{"compound": "magnesium phosphide", "space_group": "C2/m", "system": "(001) biaxial strain, ε = -0.8%", "method": "r2SCAN", "V/N [Å³ per atom]": 20, "experiment": "unstrained Mg3P2 (Pn-3m): volume = 20.75 Å³/atom (diffraction)"}
{"compound": "Sr₁₂Ag₂MgIn", "space_group": "Cmmm", "method": "PBEsol", "V/N [Å³ per atom]": 41}
{"compound": "LaYSbBi", "space_group": "R3m", "system": "+1% uniaxial strain along [11-20]", "method": "PET-MAD-S 1.6 (machine-learned potential)", "V/N [Å³ per atom]": 33}
{"compound": "Ga₆As₃P₂Sb", "space_group": "Cm", "system": "+1% uniaxial strain parallel to [001]", "method": "GFN1-xTB (tight binding)", "V/N [Å³ per atom]": 26}